At the r2SCAN with spin–orbit coupling level, As6 O24 Sr1 Zr4 (R-3, #148) shows a r2SCAN gap with the coupling of 5.16 eV.

At the r2SCAN with spin–orbit coupling level, Ca1 Cl6 Na2 Sr1 (R3, #146) shows a r2SCAN gap with the coupling of 6.23 eV.

At the r2SCAN with spin–orbit coupling level, Na8Ti5O14 (P-1) shows a r2SCAN gap with the coupling of 4.08 eV.

According to r2SCAN with spin–orbit coupling, F2 Ge1 O1 (P2_1, #4) has a r2SCAN gap with the coupling of 4.97 eV.

According to r2SCAN with spin–orbit coupling, Na2HgI4 (Fd-3m) has a r2SCAN gap with the coupling of 1.40 eV.

At the r2SCAN with spin–orbit coupling level, F4 Mg1 Sn1 (P-1, #2) shows a r2SCAN gap with the coupling of 4.02 eV.

At the r2SCAN with spin–orbit coupling level, scheelite-type ScVO4 (I41/a) shows a r2SCAN gap with the coupling of 2.77 eV. Experimentally, ScVO4 (I41/amd) has an optical gap of 3.49 eV (77 K, lowest band of the luminescence excitation spectrum).

At the r2SCAN with spin–orbit coupling level, La(HCO2)3 (R3m) shows a r2SCAN gap with the coupling of 4.73 eV.

According to r2SCAN with spin–orbit coupling, B2 Bi4 O9 (P2_1/c, #14) has a r2SCAN gap with the coupling of 2.82 eV. Experiment gives B2 Bi4 O9 (P21/c) a band gap of 3.02 eV.

According to r2SCAN with spin–orbit coupling, F1 K2 O3 Ta1 (I4mm, #107) has a r2SCAN gap with the coupling of 2.84 eV.

According to r2SCAN with spin–orbit coupling, C20H10F10 (P-1, #2) has a r2SCAN gap with the coupling of 1.85 eV.

According to r2SCAN with spin–orbit coupling, Mg3 O11 Te4 (P-1, #2) has a r2SCAN gap with the coupling of 3.37 eV.

According to r2SCAN with spin–orbit coupling, Cu1 S4 Sc2 Tl1 (Cmcm, #63) has a r2SCAN gap with the coupling of 0.67 eV.

At the r2SCAN with spin–orbit coupling level, In1 K3 La2 S6 (C2/m, #12) shows a r2SCAN gap with the coupling of 2.38 eV.

According to r2SCAN with spin–orbit coupling, C17H17NO (P2_1, #4) has a r2SCAN gap with the coupling of 3.02 eV.

At the r2SCAN with spin–orbit coupling level, La1 Mg2 N4 Ta1 (Pmn2_1, #31) shows a r2SCAN gap with the coupling of 2.76 eV.